At the hybrid DFT (HSE06) level, ordered ZnGa₀.₅Al₁.₅O₄ (R-3m, rhombohedral) (+2.4% biaxial strain in the (0001) plane) shows a calculated minimum vertical band gap of 5.133 eV.

According to DFT (PBEsol), wurtzite GaN (P63mc) (+4.5% shear strain between [0001] and [1-100]) has a calculated minimum vertical band gap of 1.768 eV. Measurements on unstrained GaN (wurtzite, P63mc) find a band gap of 3.4 eV (at Γ).

At the DFT (r2SCAN) level, Li2Ga2S3Se (C2) (+6.75% shear strain between [001] and [010]) shows a calculated minimum vertical band gap of 3.331 eV.

At the r²SCAN+rVV10 level, PbCa₂I₆ (C2/m, monoclinic) shows a calculated minimum vertical band gap of 3.455 eV.

According to hybrid DFT (HSE06), AlBP2 (Pmn21) has a calculated minimum vertical band gap of 1.372 eV.

According to DFT (PBEsol), MgSO₄ (Pmn2₁, orthorhombic) has a calculated minimum vertical band gap of 5.861 eV.

At the DFT (PBEsol) level, AlBAs₂ (P-4m2, tetragonal) shows a calculated minimum vertical band gap of 0.406 eV.

According to hybrid DFT (HSE06), La2Ga2O2Se3S (Pmc21) has a calculated minimum vertical band gap of 2.717 eV.

At the PBEsol+D3(BJ) level, Sn₂PbSrO₆ (R3, rhombohedral) (+1.6% uniaxial strain along [0001], other dimensions held) shows a calculated minimum vertical band gap of 2.606 eV.

According to QSGW, Te (P3121) (+1% uniaxial strain along [0001]) has a calculated minimum vertical band gap of 1.097 eV. Measurements on unstrained Te (P3121) find a band gap of 0.33 eV (298 K).

According to DFT (r2SCAN), ZrCu₂RbKTe₄ (P2, monoclinic) has a calculated minimum vertical band gap of 1.615 eV.

According to mBJ, Sn₃Pb₃SeS₅ (Cm, monoclinic) (-1.5% biaxial strain in the (100) plane) has a calculated minimum vertical band gap of 1.289 eV.

According to r²SCAN+rVV10, Rb₂GeF₄Br₂ (I4/mmm, tetragonal) has a calculated minimum vertical band gap of 4.537 eV.

According to hybrid DFT (HSE06), SiC (P4₂/mnm, tetragonal) has a calculated minimum vertical band gap of 3.855 eV. In the lab, SiC (cubic, F-43m) shows a smallest direct gap of 6.0 eV (300 K).

According to B3PW91, K₂SBr₆ (Fm-3m, cubic) has a calculated minimum vertical band gap of 3.057 eV.

At the hybrid DFT (HSE06) level, MgSrNF (R3m) shows a calculated minimum vertical band gap of 2.400 eV.

At the r²SCAN0 level, ordered MgS₀.₅Te₀.₅ (I-42d, tetragonal) (at 2 GPa) shows a calculated minimum vertical band gap of 4.480 eV.

At the rev-vdW-DF2 level, SnS₂ (R-3m, rhombohedral) (-1.6% biaxial strain in the (0001) plane) shows a calculated minimum vertical band gap of 1.475 eV. In the lab, unstrained SnS2 (P-3m1) shows a smallest direct gap of 2.88 eV (optical measurement).

According to DD-r²SCANH, TlRhTiMg (F-43m, cubic) has a calculated minimum vertical band gap of 1.330 eV.

At the evGW0@r²SCAN level, TeS₂ (P-3m1, trigonal) shows a calculated minimum vertical band gap of 0.924 eV.

At the DFT (r2SCAN) level, Al₃P₂As (Imm2, orthorhombic) (+1.6% biaxial strain in the (001) plane) shows a calculated minimum vertical band gap of 1.963 eV.

According to AM05, In₂Ba₃O₆ (I4/mmm, tetragonal) (+1% uniaxial strain along [110]) has a calculated minimum vertical band gap of 1.447 eV.

At the PBEsol+D3(BJ) level, Al₂GaP₃ (I-4m2, tetragonal) (-1% biaxial strain in the (001) plane) shows a calculated minimum vertical band gap of 1.768 eV.

At the hybrid DFT (HSE06) level, ZnS (P3m1, trigonal) (+1.8% shear strain between [0001] and [1-100]) shows a calculated minimum vertical band gap of 3.389 eV. Experimentally, unstrained ZnS (sphalerite, F-43m) has a band gap of 3.6 eV.

At the LC-ωPBE level, InSr₂O₃Cl (P4/nmm, tetragonal) (on the lattice of Ba2InO3Cl) shows a calculated minimum vertical band gap of 9.486 eV.

According to DFT (PBEsol), scheelite-type HfSiO₄ (+1.2% biaxial strain in the (110) plane) has a calculated minimum vertical band gap of 4.934 eV.

According to M08-HX, HgSrAsH (P3m1, trigonal) has a calculated minimum vertical band gap of 3.195 eV.

At the B3PW91 level, Lu₂Se₃ (R-3c, rhombohedral) shows a calculated minimum vertical band gap of 3.640 eV.

According to PBEsol+D3(BJ), AlN (Fm-3m) (+0.5% biaxial strain in the (001) plane) has a calculated minimum vertical band gap of 5.679 eV. As measured, AlN (F-43m) has a smallest direct gap of 5.93 eV (film, spectroscopic ellipsometry).

At the hybrid DFT (HSE06) level, Ti₃Sr₄O₁₀ (I4/mmm, tetragonal) (+1.6% biaxial strain in the (110) plane) shows a calculated minimum vertical band gap of 3.578 eV.

At the DD-r²SCANH level, β-GaS (P63/mmc) (+2.25% uniaxial strain along [0001], other dimensions held) shows a calculated minimum vertical band gap of 3.301 eV. Measurements on unstrained GaS (hexagonal, P63/mmc) find a smallest direct gap of 3.05 eV.

According to HISS, ordered Mg₀.₂Hg₀.₆Zn₀.₂Te (R3m, rhombohedral) (-1.2% uniaxial strain along [11-20]) has a calculated minimum vertical band gap of 0.827 eV, an E(ε) − E(0) of 0.752 meV per atom and an axial stress under uniaxial loading (tensile positive) of -0.602 GPa.